Compound, Space group, Case, measured, Method, Volume [A^3/atom]
trigonal ZnCdMg2S4, No. 156, "P3m1 ordering, 20% unlike pairs", -, PET-OMAD-S (machine-learned potential), 22.2
YAG (Y3Al5O12), Ia-3d, -, "volume 10.77 Å³/atom (293 K, diffraction)", SevenNet-0 (machine-learned potential), 11.1
CsBrF6, R-3m, -, CsBrF6 (R-3): volume 17.48 Å³/atom (diffraction), SevenNet-0 (machine-learned potential), 21.6
orthorhombic Cs4Au2PBi, No. 38, -, -, MS0, 40.5